Computed values

Pt5InP [P4/mmm] by r²SCAN → DOS within ~0.2 eV of E$_{F}$ 0.173 states/eV per atom
L12 AgPt3 [Pm-3m] by LDA → DOS within ~0.2 eV of E$_{F}$ 0.850 states/eV per atom, mean Fermi speed 4.161 10⁵ m/s
rutile IrO$_{2}$ by RPBE → DOS within ~0.2 eV of E$_{F}$ 0.516 states/eV per atom
Al$_{2}$Au [Fm$\bar{3}$m], in the unit cell of AuIn$_{2}$ by RPBE → DOS within ~0.2 eV of E$_{F}$ 0.372 states/eV per atom, mean Fermi speed 10.02 10⁵ m/s
ordered TaGe$_{0.5}$Si$_{1.5}$ [P4mm] by PBE → DOS within ~0.2 eV of E$_{F}$ 0.279 states/eV per atom
AlB2-type HfB2 [P6/mmm] by PBE → DOS within ~0.2 eV of E$_{F}$ 0.100 states/eV per atom, direction-averaged Drude plasma frequency 4.718 eV, free-carrier plasma energy in the ab plane 4.783 eV, ω$_{p}$ ∥ c 4.586 eV, direction-averaged resistivity scaling figure of merit (ρ$_{0λ}$) 21.55 10⁻¹⁶ Ω m², in-plane ρλ product 21.04 10⁻¹⁶ Ω m²
rock-salt NbC [Fm-3m] by PBEsol → DOS within ~0.2 eV of E$_{F}$ 0.360 states/eV per atom, mean Fermi speed 8.203 10⁵ m/s, Hill-averaged shear modulus G$_{H}$ 222.4 GPa, polycrystalline Young's modulus (Hill) 542.2 GPa, elastic stiffness constant C$_{11}$ 721.6 GPa, elastic stiffness constant C$_{12}$ 121.7 GPa [measured: shear modulus 200 GPa (cubic, 293 K), Young's modulus 429 GPa (polycrystal, 300 K, nanoindentation), C11 620 GPa (rock salt, single crystal), C12 200 GPa (rock salt, single crystal)]
C15 Zn$_{2}$Zr [Fd$\bar{3}$m], under uniaxial strain of -3% in the [001] direction, other dimensions fixed by LDA → DOS within ~0.2 eV of E$_{F}$ 1.163 states/eV per atom, E(ε) − E(0) 9.507 meV atom⁻¹, σ (uniaxial, tension positive) -7.064 GPa
fluorite-type Ga$_{2}$Pt [Fm$\bar{3}$m], +2.25% shear deformation between [110] and [001] by PBE+SOC → DOS within ~0.2 eV of E$_{F}$ 0.381 states/eV per atom, mean Fermi speed 10.03 10⁵ m/s
AgSnY [P6$_{3}$mc] by r²SCAN → DOS within ~0.2 eV of E$_{F}$ 0.129 states/eV per atom
TaNbGe [P3m1] by LDA → DOS within ~0.2 eV of E$_{F}$ 0.517 states/eV per atom, mean Fermi speed 4.689 10⁵ m/s
AlCuRh [F$\bar{4}$3m] by PBE → DOS within ~0.2 eV of E$_{F}$ 0.454 states/eV per atom, mean Fermi speed 5.748 10⁵ m/s
AlInNSb [P3m1] by PBEsol (remark: doubtful) → DOS within ~0.2 eV of E$_{F}$ 0.200 states/eV per atom, mean Fermi speed 5.103 10⁵ m/s
AlB2-type TiB2 [P6/mmm], +2% biaxial strain in the (0001) plane by PBE → DOS within ~0.2 eV of E$_{F}$ 0.133 states/eV per atom, direction-averaged Drude plasma frequency 3.208 eV, free-carrier plasma energy in the ab plane 3.236 eV, direction-averaged resistivity scaling figure of merit (ρ$_{0λ}$) 27.12 10⁻¹⁶ Ω m², in-plane ρλ product 26.59 10⁻¹⁶ Ω m², out-of-plane (c-axis) ρλ product 28.24 10⁻¹⁶ Ω m²
ordered TaAs$_{0.5}$P$_{0.5}$ [P$\bar{6}$m2] by WC → DOS within ~0.2 eV of E$_{F}$ 0.145 states/eV per atom
GeTaW [I4mm] by r²SCAN → DOS within ~0.2 eV of E$_{F}$ 0.657 states/eV per atom, mean Fermi speed 5.263 10⁵ m/s, Hill-averaged shear modulus G$_{H}$ 83.49 GPa, polycrystalline Young's modulus (Hill) 222.3 GPa, elastic stiffness constant C$_{11}$ 305.7 GPa, elastic stiffness constant C$_{12}$ 166.5 GPa